[r2SCAN+rVV10] Pb2ZnCl6 (I4/mmm, no. 139): calculated lowest direct bandgap = 3.530 eV
[PBEsol+D3] Ca2CuO2Cl2 (I4/mmm), +1% biaxial strain in the (001) plane: DOS near E_F (about ±0.2 eV) = 0.127 states/eV per atom
[DFT-LDA] antimony(III) selenide (C2/m, no. 12): V/N = 25.6 Å³ per atom [lab value: Sb2Se3 (Pnma): volume 27.09 Å³/atom (diffraction)]
[PET-OMat-S (machine-learned potential)] Ru4Co3 (R-3m): ΔH_f = 0.19 eV/atom
[RPBE+U] HfTiO4 (R-3m): V/N = 10.6 Å³ per atom
[PBE+D3(BJ)] HfPtSe2Te2 (P2/m, no. 10), at 1 GPa: DOS near E_F (about ±0.2 eV) = 0.312 states/eV per atom
[PET-OMAD-S (machine-learned potential)] A15 Nb3Pt, +1.5% biaxial strain in the (111) plane: V/N = 17.1 Å³ per atom [lab value: unstrained Nb3Pt (Pm-3n): volume 17.16 Å³/atom (diffraction)]
[LAK] EuSiCO (P3m1): calculated band gap E_g = 0.00 eV
[DFT (PBE)] NbRu3O8 (R-3), -3.6% uniaxial strain along [1-100]: length of lattice vector c = 8.661 Å, density ρ = 7.343 g/cc, average distance from each atom to its closest neighbor = 1.999 Å, distance from niobium to the closest atom in its first coordination shell = 2.006 Å, longest Nb bond length in the first coordination shell = 2.047 Å, mean strain normal to the load axis = 1.184 %
[EAM (force field)] PtCu2Al3 (Fmm2): bulk modulus = 84 GPa
[rSCAN] Cd2AsI, sheet: E_vac − E_VBM = 4.40 eV
[DFT (PBEsol)] ScHf2Nb (Pmm2), -3% biaxial strain in the (001) plane, other dimensions held: average distance from each atom to its closest neighbor = 2.913 Å, distance from niobium to the closest atom in its first coordination shell = 2.883 Å, longest Nb bond length in the first coordination shell = 3.125 Å
[PET-OMat-S (machine-learned potential)] LaPtSb (F-43m, no. 216): polycrystalline longitudinal sound velocity = 3.687 km/s, polycrystalline shear wave velocity = 1.813 km/s, Debye temperature derived from elastic moduli = 202.2 K
[DFT (r2SCAN)] A-type lutetium(III) oxide (P-3m1, no. 164): calculated band gap E_g = 4.96 eV [lab value: Lu2O3 (cubic, Ia-3): band gap 5.8 eV]
[DFT (PBEsol)] SiGe (P63/mmc, no. 194): V/N = 17.7 Å³ per atom
[PBE+U] Cd2MnFeF10 (P21/c, no. 14): V/N = 14.9 Å³ per atom
[WC] Ba3ZrTi2O9 (Amm2), +3% biaxial strain in the (100) plane: calculated band gap E_g = 2.86 eV
[rSCAN] BSbO4 (I-4, no. 82) (remark: doubtful): orientationally averaged effective hole mass (harmonic average) = 2.906 m0
[rev-vdW-DF2] manganese dichloride (C2/m, no. 12), -1% biaxial strain in the (001) plane (remark: doubtful): average electron effective mass = 2.18 m0
[DFT (PBE)] ZnAl2CGe (P3m1, no. 156), at 8 GPa: DOS near E_F (about ±0.2 eV) = 0.368 states/eV per atom
[DFT (r2SCAN)] thallium arsenic selenide (R3m, no. 160), at 1 GPa: dilatation ΔV/V = -4.391 %
[DFT (PBEsol)] VPt3 (Pm-3m, no. 221): net spin moment = 0.32 Bohr magnetons per atom [lab value: saturation moment per atom 0.0253 μB (Cu3Au type, atomically ordered)]
[DFT-LDA] chalcopyrite CuTlSe2, -2.25% biaxial strain in the (110) plane: V/N = 23.7 Å³ per atom [lab value: unstrained CuTlSe2 (I-42d): volume 24.81 Å³/atom (diffraction)]
[DFT (r2SCAN)] GaAlN2 (Pmn21): average electron effective mass = 0.25 m0